Calculated properties

crystal; system; theory; average volume per atom [A^3/atom]; experimental value
orthorhombic FeS₂; nonmagnetic calculation; PBE; 13.6; FeS2 (Pnnm): volume 13.61 Å³/atom (diffraction)